First-principles data

Mg2SiO4 (Cmc21) by PBE0 -> computed band gap 7.54 eV; vs experiment: Mg2SiO4 (forsterite, Pnma): band gap = 8.4 eV (single crystal)
tetragonal CsRbCdZrO₄ (I4̄, No. 82) by HSE06 -> computed band gap 4.36 eV
cubic ordered InP₀.₇₅Sb₀.₂₅ (P4̄3m, No. 215) by r2SCANh -> computed band gap 0.78 eV
fluorite-type strontium chloride (Fm3̄m, No. 225), -1.5% biaxial strain in the (001) plane by r²SCAN -> computed band gap 5.95 eV; vs experiment: unstrained SrCl2 (Fm-3m): band gap = 7.5 eV (Cl K and L2)
tetragonal AuCu₂SbS₄ (I4̄2m, No. 121), +2% uniaxial strain along [001], other dimensions held by HSE06 (remark: doubtful) -> computed band gap 0.52 eV
B2 MnPd (Pm-3m), +2% biaxial strain in the (110) plane by HSE06 (remark: not the ground state) -> computed band gap 0.00 eV; vs experiment: unstrained MnPd (P4/mmm): band gap = 0 eV (metallic, no gap)
BaCaF2 (R-3m) by r²SCAN -> computed band gap 0.00 eV
monoclinic SnGeSSe₃ (Pm, No. 6) by rev-vdW-DF2 -> computed band gap 0.00 eV
tetragonal SrMgAgSi₂ (I4̄m2, No. 119) by HSE06 -> computed band gap 0.00 eV
rhombohedral BaRhCl₆ (R3̄m, No. 166) by MS0 -> computed band gap 0.00 eV
PdRh3 (P4/mmm) by MS2 -> computed band gap 0.00 eV
TeBiBr (P3m1) by r2SCAN+D4 -> computed band gap 1.47 eV; vs experiment: band gap = 0.62 eV